{"formula": "B2CoNi", "sg": "P4/mmm", "xc": "MACE-MPA-0 (machine-learned potential)", "stiffness matrix element C44 [GPa]": 133.0, "Poisson's ratio νH in the Hill approximation": 0.337, "vL (polycrystal) [km s⁻¹]": 8.473, "transverse wave speed cT in a polycrystalline solid [km s⁻¹]": 4.201, "elastic Debye temperature θD [K]": 711.8}
{"formula": "LiCo3Fe3Ge4", "sg": "R3m", "xc": "PET-OMat-S (machine-learned potential)", "stiffness matrix element C44 [GPa]": 52.72, "Poisson's ratio νH in the Hill approximation": 0.284, "vL (polycrystal) [km s⁻¹]": 5.472, "transverse wave speed cT in a polycrystalline solid [km s⁻¹]": 3.005, "elastic Debye temperature θD [K]": 428.7}
{"formula": "metallic silver", "xc": "DFT-PBE", "stiffness matrix element C44 [GPa]": 41.56, "observed": "C44 = 46.1 GPa (fcc, 298 K)"}
{"formula": "Ga5B2N7", "sg": "R3m", "xc": "PET-OMat-S (machine-learned potential)", "stiffness matrix element C44 [GPa]": 94.56, "Poisson's ratio νH in the Hill approximation": 0.408, "empirical Vickers hardness estimate [GPa]": 5.859}
{"formula": "NaAu3O2", "sg": "P-3m1", "xc": "DFT-PBE", "stiffness matrix element C44 [GPa]": -2.17}
{"formula": "Ce2SnO6", "sg": "P-3m1", "xc": "MACE-MPA-0+D3(BJ) (machine-learned potential)", "stiffness matrix element C44 [GPa]": 108.9, "Poisson's ratio νH in the Hill approximation": 0.338, "vL (polycrystal) [km s⁻¹]": 6.152, "transverse wave speed cT in a polycrystalline solid [km s⁻¹]": 3.046, "elastic Debye temperature θD [K]": 437.0}
{"formula": "Na6SbBi", "sg": "P-6m2", "xc": "DFT (LDA)", "stiffness matrix element C44 [GPa]": 8.55, "Poisson's ratio νH in the Hill approximation": 0.241, "vL (polycrystal) [km s⁻¹]": 3.235, "transverse wave speed cT in a polycrystalline solid [km s⁻¹]": 1.890, "elastic Debye temperature θD [K]": 204.7}
{"formula": "Li2MgGa", "sg": "P63/mmc", "xc": "PET-MAD-S 1.6 (machine-learned potential)", "stiffness matrix element C44 [GPa]": 6.06, "Poisson's ratio νH in the Hill approximation": 0.308}
{"formula": "CdAlGaTe4", "sg": "I-4", "xc": "SevenNet-l3i5 (machine-learned potential)", "stiffness matrix element C44 [GPa]": 20.99, "Poisson's ratio νH in the Hill approximation": 0.258, "vL (polycrystal) [km s⁻¹]": 2.917, "transverse wave speed cT in a polycrystalline solid [km s⁻¹]": 1.667, "elastic Debye temperature θD [K]": 170.4}
{"formula": "GaBN2", "sg": "P3m1", "xc": "PET-OMAD-S (machine-learned potential)", "stiffness matrix element C44 [GPa]": 130.2, "Poisson's ratio νH in the Hill approximation": 0.274, "empirical Vickers hardness estimate [GPa]": 19.36, "vL (polycrystal) [km s⁻¹]": 8.860, "transverse wave speed cT in a polycrystalline solid [km s⁻¹]": 4.942, "elastic Debye temperature θD [K]": 800.0}
{"formula": "ScGa3O6", "sg": "P-3m1", "xc": "MACE-MPA-0 (machine-learned potential)", "stiffness matrix element C44 [GPa]": 97.41, "Poisson's ratio νH in the Hill approximation": 0.310, "vL (polycrystal) [km s⁻¹]": 7.202, "transverse wave speed cT in a polycrystalline solid [km s⁻¹]": 3.780, "elastic Debye temperature θD [K]": 565.9}
{"formula": "MoSiC2", "sg": "P-4m2", "xc": "PET-OMat-S (machine-learned potential)", "stiffness matrix element C44 [GPa]": 57.22}
{"formula": "Li8IrO6", "sg": "P63cm", "xc": "MACE-MPA-0 (machine-learned potential)", "stiffness matrix element C44 [GPa]": 33.12, "Poisson's ratio νH in the Hill approximation": 0.302, "vL (polycrystal) [km s⁻¹]": 5.268, "transverse wave speed cT in a polycrystalline solid [km s⁻¹]": 2.808, "elastic Debye temperature θD [K]": 433.0}
{"formula": "Al3P2As", "sg": "P3m1", "xc": "PET-OMat-S (machine-learned potential)", "stiffness matrix element C44 [GPa]": 38.51}
{"formula": "La2GeCl2", "sg": "R-3m", "xc": "MACE-MPA-0+D3(BJ) (machine-learned potential)", "stiffness matrix element C44 [GPa]": 11.74, "Poisson's ratio νH in the Hill approximation": 0.305}
{"formula": "ZnSiO3", "sg": "R32", "xc": "SevenNet-0 (machine-learned potential)", "stiffness matrix element C44 [GPa]": 67.68}
{"formula": "ZnMnS2", "sg": "R3m", "xc": "SevenNet-0 (machine-learned potential)", "remark": "not the ground state", "stiffness matrix element C44 [GPa]": 17.99, "Poisson's ratio νH in the Hill approximation": 0.355, "vL (polycrystal) [km s⁻¹]": 5.025, "transverse wave speed cT in a polycrystalline solid [km s⁻¹]": 2.385, "elastic Debye temperature θD [K]": 288.8}
{"formula": "body-centered cubic elemental tantalum", "xc": "DFT-PBE", "stiffness matrix element C44 [GPa]": 76.36, "Poisson's ratio νH in the Hill approximation": 0.350, "vL (polycrystal) [km s⁻¹]": 4.153, "transverse wave speed cT in a polycrystalline solid [km s⁻¹]": 1.994, "elastic Debye temperature θD [K]": 253.4, "observed": "C44 = 82 GPa (bcc), Poisson's ratio = 0.34 (bcc, 298 K), longitudinal speed of sound = 4159 m/s (293 K), transverse speed of sound = 2.09 km/s, Debye temperature = 230 K (bcc, calorimetric)"}
{"formula": "HgMnSeTe", "sg": "P3m1", "xc": "MACE-MPA-0 (machine-learned potential)", "stiffness matrix element C44 [GPa]": 11.77, "Poisson's ratio νH in the Hill approximation": 0.342, "vL (polycrystal) [km s⁻¹]": 3.028, "transverse wave speed cT in a polycrystalline solid [km s⁻¹]": 1.486, "elastic Debye temperature θD [K]": 157.2}
{"formula": "gallium mononitride", "case": "fixed AlN cell", "xc": "PW91", "stiffness matrix element C44 [GPa]": 80.96, "Poisson's ratio νH in the Hill approximation": 0.369, "vL (polycrystal) [km s⁻¹]": 8.266, "transverse wave speed cT in a polycrystalline solid [km s⁻¹]": 3.771, "elastic Debye temperature θD [K]": 574.7, "observed": "unstrained GaN (P63mc): Poisson's ratio = 0.18 (single crystal, 298 K), transverse speed of sound = 4.444 km/s (single crystal, average of measured single-crystal elastic constants), Debye temperature = 600 K (298 K); unstrained GaN (wurtzite, P63mc): C44 = 105 GPa, longitudinal speed of sound = 8 km/s"}
{"formula": "Ti3W3Al2C4", "sg": "P-3m1", "xc": "PET-MAD-S 1.6 (machine-learned potential)", "stiffness matrix element C44 [GPa]": 149.8}
{"formula": "ordered AlTe0.5Se0.25S0.25", "sg": "P3m1", "xc": "PET-OMAD-S+D3(BJ) (machine-learned potential)", "stiffness matrix element C44 [GPa]": 12.25, "Poisson's ratio νH in the Hill approximation": 0.261}
{"formula": "ordered In0.25Ga0.75Sb", "sg": "R3m", "xc": "PET-OMAD-S (machine-learned potential)", "stiffness matrix element C44 [GPa]": 20.40, "Poisson's ratio νH in the Hill approximation": 0.281, "empirical Vickers hardness estimate [GPa]": 3.549, "vL (polycrystal) [km s⁻¹]": 3.706, "transverse wave speed cT in a polycrystalline solid [km s⁻¹]": 2.047, "elastic Debye temperature θD [K]": 218.5}
{"formula": "SnSi7", "sg": "P-4m2", "case": "on the lattice of GeSi7", "xc": "GFN1-xTB (tight binding)", "stiffness matrix element C44 [GPa]": 39.27, "Poisson's ratio νH in the Hill approximation": 0.338, "vL (polycrystal) [km s⁻¹]": 7.099, "transverse wave speed cT in a polycrystalline solid [km s⁻¹]": 3.513, "elastic Debye temperature θD [K]": 417.4}
{"formula": "CdHgSeTe", "sg": "P3m1", "xc": "revPBE+D3(BJ)", "remark": "doubtful", "stiffness matrix element C44 [GPa]": 7.24, "Poisson's ratio νH in the Hill approximation": 0.410, "vL (polycrystal) [km s⁻¹]": 2.882, "transverse wave speed cT in a polycrystalline solid [km s⁻¹]": 1.126, "elastic Debye temperature θD [K]": 120.3}
{"formula": "ordered Sn0.5Ge0.5", "sg": "P3m1", "xc": "DFT-r2SCAN", "stiffness matrix element C44 [GPa]": 27.79, "Poisson's ratio νH in the Hill approximation": 0.259, "empirical Vickers hardness estimate [GPa]": 4.547, "vL (polycrystal) [km s⁻¹]": 4.104, "transverse wave speed cT in a polycrystalline solid [km s⁻¹]": 2.340, "elastic Debye temperature θD [K]": 252.3}
{"formula": "ordered Cd0.5Hg0.5Te", "sg": "P3m1", "xc": "PW91", "stiffness matrix element C44 [GPa]": 8.00, "Poisson's ratio νH in the Hill approximation": 0.368, "vL (polycrystal) [km s⁻¹]": 2.821, "transverse wave speed cT in a polycrystalline solid [km s⁻¹]": 1.291, "elastic Debye temperature θD [K]": 129.9}
{"formula": "Sn5Si3", "sg": "P3m1", "xc": "PET-OMAD-S (machine-learned potential)", "stiffness matrix element C44 [GPa]": 18.54}
{"formula": "ordered Hg0.5Cd0.5S", "sg": "P3m1", "xc": "Stillinger-Weber (force field)", "stiffness matrix element C44 [GPa]": 29.37, "Poisson's ratio νH in the Hill approximation": 0.286, "vL (polycrystal) [km s⁻¹]": 4.149, "transverse wave speed cT in a polycrystalline solid [km s⁻¹]": 2.273, "elastic Debye temperature θD [K]": 258.1}
{"formula": "ordered In0.5Ga0.5Sb", "sg": "P3m1", "xc": "DFT (LDA)", "remark": "doubtful", "stiffness matrix element C44 [GPa]": 17.60, "Poisson's ratio νH in the Hill approximation": 0.324, "empirical Vickers hardness estimate [GPa]": 2.989, "vL (polycrystal) [km s⁻¹]": 3.630, "transverse wave speed cT in a polycrystalline solid [km s⁻¹]": 1.852, "elastic Debye temperature θD [K]": 197.1}
{"formula": "Pd", "sg": "Fm-3m", "xc": "DFT-PBE", "stiffness matrix element C44 [GPa]": 66.11, "observed": "C44 = 71.7 GPa (at room temperature, on a single crystal)"}
{"formula": "wurtzite zinc telluride", "sg": "P63mc", "xc": "MACE-MPA-0 (machine-learned potential)", "stiffness matrix element C44 [GPa]": 17.79, "Poisson's ratio νH in the Hill approximation": 0.306, "vL (polycrystal) [km s⁻¹]": 3.729, "transverse wave speed cT in a polycrystalline solid [km s⁻¹]": 1.970, "elastic Debye temperature θD [K]": 211.2, "observed": "ZnTe (F-43m): Poisson's ratio = 0.3, longitudinal speed of sound = 3.8 km/s (298 K); ZnTe (zincblende, F-43m): Debye temperature = 223 K (from elastic constants, low-temperature limit)"}